First-principles data

We ran PET-OMAD-S (machine-learned potential) on TaTiRu<sub>6</sub> in P4/mmm, #123 and found that its elastic constant C44 is 142.6 GPa, its Poisson's ratio (Hill average) is 0.322, its longitudinal speed of sound in a polycrystal is 5.777 km/s, its transverse speed of sound in a polycrystal is 2.959 km/s and its elastic Debye temperature is 409.2 K.
We ran MS0 on TiWAl in I4mm, #107 and found that its volume is 15.7 Å³/atom.
We ran GGA-PBEsol on Li<sub>2</sub>PbSnCl<sub>6</sub> in R3, #146 and found that its lowest optical phonon at the zone centre (negative if imaginary) is 56.50 cm⁻¹, its mean electronic relative permittivity is 4.129, its long-wavelength refractive index (mean over directions) is 2.032 and its birefringence (extraordinary less ordinary index) is -0.031.
When CdP<sub>2</sub> in P-3m1, #164 is calculated with HSE, the density of states within about 0.2 eV of the Fermi level is 0.128 states/eV per atom.
We ran r²SCAN on LaGe2 in R-3m and found that its resistivity times mean free path, ρλ (in the basal plane) is 13.72 10⁻¹⁶ Ω m² and its resistivity times mean free path, ρλ (along c) is 25.03 10⁻¹⁶ Ω m².
We ran r²SCAN on SrCaAl<sub>4</sub>O<sub>8</sub> in F-43m, #216 and found that its lowest optical phonon at the zone centre (negative if imaginary) is 177.4 cm⁻¹, its mean electronic relative permittivity is 3.211, its long-wavelength refractive index (mean over directions) is 1.792 and its birefringence (extraordinary less ordinary index) is 0.000.
When ZnCdO2 in P4/mmm (+3.6% uniaxial strain along [001], other dimensions held) is calculated with PBEsol+U, the density of states within about 0.2 eV of the Fermi level is 0.078 states/eV per atom, the energy relative to the unstrained cell is 8.997 meV/atom and the uniaxial stress, positive in tension is 6.984 GPa.
When PtNiAl<sub>2</sub> in Fm-3m, #225 is calculated with AM05, the density of states within about 0.2 eV of the Fermi level is 0.391 states/eV per atom and the mean Fermi velocity is 7.905 10⁵ m/s.
We ran r2SCAN+D3(BJ)-ATM on Ru<sub>4</sub>Zn<sub>2</sub>AlGe in P4/mmm, #123 and found that its density of states within about 0.2 eV of the Fermi level is 0.993 states/eV per atom.
When In<sub>2</sub>N in R-3m, #166 is calculated with r2SCAN+D3(BJ), the density is 7.923 g/cm³, the mean distance to the nearest neighbour is 2.374 Å, the lattice constant a is 3.385 Å, the lattice constant c is 30.87 Å and the mean distance from the In site to its 3 nearest neighbours is 2.374 Å.
We ran GGA-PBEsol on Ti2N in P-3m1 and found that its volume is 12.1 Å³/atom. As measured, Ti2N (I41/amd) has a volume of 12.58 Å³/atom (diffraction).
When AlB<sub>3</sub>Sb<sub>3</sub>As in Pm, #6 is calculated with r²SCAN, the lattice constant a is 6.274 Å, the lattice constant b is 3.741 Å, the lattice constant c is 6.635 Å, the density is 5.327 g/cm³, the mean distance to the nearest neighbour is 2.253 Å and the β of the conventional cell is 90.18 °.